Computed values

According to LDA+SOC, trigonal LiLaSTe [P3m1] (remark: without LO-TO splitting) has a maximum zone-center phonon frequency (no LO-TO splitting) of 383 cm-1.
According to OFR2, hexagonal niobium monoxide [P-6m2] has a N(E) within ~0.2 eV of E_F of 0.509 states/eV per atom and an average electron speed at the Fermi level of 6.248 10⁵ m/s.
According to DFT-HSE06, orthorhombic CsKAu2F8 [Imm2] (remark: doubtful) has a conduction-band effective mass of 2.66 m0.
According to DFT-PBEsol, cubic Sr6ZrO8 [Fm-3m] (+3% [111] uniaxial strain) has a mean atomic volume of 17.3 Å3/atom.
According to HSEsol, tetragonal MgHfPd [P4/nmm] has a N(E) within ~0.2 eV of E_F of 0.453 states/eV per atom.
At the DFT-PBEsol level, YScAg [I4mm] (remark: doubtful) shows a basal-plane ρ_e-ph at 300 K of 107.1 μΩ·cm, a ρ_ph(300 K) along c of 239.7 μΩ·cm, a λ of 0.811 and an electron mean free path at 300 K of 1.144 nm.
According to LAK, cubic Mg6Si2N [Fm-3m] has a N(E) within ~0.2 eV of E_F of 0.415 states/eV per atom.
According to DFT-PBEsol, cubic ScCuZn2 [Fm-3m] has a ΔE_f of -0.28 eV/atom.
At the SevenNet-0 (machine-learned potential) level, tetragonal TiNbMoAl [P4mm] (shear strain of +3.6% between the [001] and [110] directions) shows a frequency of the lowest Γ-point optical mode (negative values denote imaginary frequencies) of 119.9 cm-1.
According to DFT-r2SCAN, tetragonal LaCuBi2 [P4/nmm] has a crystal density of 9.588 g/cm³, a mean NN distance of 3.024 Å, a lattice constant a of 4.593 Å, a lattice constant c of 10.19 Å and an average Cu-site bond length (4 nearest neighbors) of 2.753 Å.
At the DFT-PBEsol level, K2ZnSiTe4 [I-42m] shows a conduction-band effective mass of 0.31 m0.
According to r²SCAN+D3(BJ)-ATM, tetragonal LuInGa2N4 [I-4] has a total (electronic + ionic) dielectric constant of 10.9.
At the DFT-HSE06 level, monoclinic Sb2Ti4O11 [C2/m] shows a mean atomic volume of 12.0 Å3/atom.
According to DFT-PBEsol, cubic IrRh3In4 [Im-3m] has a N(E) within ~0.4 eV of E_F of 0.479 states/eV per atom, a highest Gamma-point phonon wavenumber of the calculated cell of 209.2 cm-1 and a ΔE_mix vs. Pm-3m RhIn and Pm-3m IrIn of -6.304 meV per atom.
According to optB88-vdW, cubic Ti3SnH [Pm-3m] has a N(E) within ~0.2 eV of E_F of 1.257 states/eV per atom.
According to r²SCAN+rVV10, rhombohedral Co3PtGeSi3 [R3] (constrained to the Co3NiGeSi3 lattice) has a theoretical VBM–CBM gap of 0.00 eV.
According to MACE-MPA-0 (machine-learned potential), ScHfC2 [P63/mmc] has a ΔE_f of -0.62 eV/atom.
At the PET-OMAD-S (machine-learned potential) level, orthorhombic ordered AlP0.6Sb0.4 [Imm2] shows a B_0 of 67 GPa.
According to DFT (LDA), cubic TiRh7 [Fm-3m] ((001) in-plane biaxial strain of +1%) has a mean atomic volume of 13.5 Å3/atom.
At the PET-OMat-S (machine-learned potential) level, rhombohedral ordered AlAs0.4P0.6 [R3m] shows an elastic modulus C44 of 38.52 GPa, a Poisson's ratio ν_H in the Hill approximation of 0.258, a Vickers hardness predicted by an empirical model of 6.597 GPa, a longitudinal wave velocity of the polycrystalline aggregate of 6.836 km s⁻¹, a polycrystalline shear wave velocity of 3.907 km s⁻¹ and an elastic Debye temperature θ_D of 461.9 K.
At the MACE-MPA-0 (machine-learned potential) level, rhombohedral Ba3TiS4O [R3m] shows a frequency of the lowest Γ-point optical mode (negative values denote imaginary frequencies) of 35.65 cm-1.
According to rMGGAC, trigonal NbMoSeTe3 [P3m1] ((0001) in-plane biaxial strain of +1.5%) (remark: doubtful: the run may have ended in a false, metastable or unconverged electronic or spin state) has a N(E) within ~0.2 eV of E_F of 0.573 states/eV per atom and a largest on-site spin moment of 0.001 Bohr magnetons.
According to DFT-r2SCAN, tetragonal TiPdNi2Ge2 [P4mm] has a crystal density of 8.338 g/cm³, a mean NN distance of 2.436 Å, a lattice constant a of 3.658 Å, a lattice constant c of 6.206 Å and an average Ti-site bond length (9 nearest neighbors) of 2.691 Å.
At the DFT-HSE06 level, orthorhombic RuZn2Pd [Cmmm] shows a N(E) within ~0.4 eV of E_F of 0.631 states/eV per atom.
At the r²SCAN+D4 level, alpha-silver gallium oxide (-2% [0001] uniaxial strain) shows a theoretical VBM–CBM gap of 1.23 eV. When unstrained AgGaO2 (R-3m) is measured, the optical gap is 2.4 eV (powder, optical onset).
At the DFT-HSE06 level, tetragonal Ga3BP4 [P-4m2] shows a frequency of the lowest Γ-point optical mode (negative values denote imaginary frequencies) of 94.14 cm-1.
According to r²SCAN+D3(BJ), monoclinic Cs2RbKCl4 [P2/m] has a conduction-band effective mass of 0.43 m0.
According to BEEF-vdW, Cd4SnTe5 [Imm2] has a directional harmonic mean hole mass ⟨1/m_h*⟩⁻¹ of 2.072 m0.
At the Stillinger-Weber (force field) level, trigonal Cd3HgS2Te2 [P3m1] shows an elastic modulus C44 of 23.14 GPa, a Poisson's ratio ν_H in the Hill approximation of 0.290, a longitudinal wave velocity of the polycrystalline aggregate of 3.612 km s⁻¹, a polycrystalline shear wave velocity of 1.963 km s⁻¹ and an elastic Debye temperature θ_D of 212.1 K.
According to MACE-MPA-0+D3(BJ) (machine-learned potential), orthorhombic CaMgY4O8 [Amm2] has a mean atomic volume of 13.7 Å3/atom.
At the DFT-PBEsol level, tetragonal zinc aluminum selenide [P-42m] (remark: without LO-TO splitting) shows a maximum zone-center phonon frequency (no LO-TO splitting) of 403 cm-1.
At the SevenNet-l3i5+D3(BJ) (machine-learned potential) level, orthorhombic zinc orthotitanate [Imma] shows a mean atomic volume of 11.0 Å3/atom. Measurements on Zn2TiO4 (P4322) find a volume of 10.81 Å³/atom (diffraction).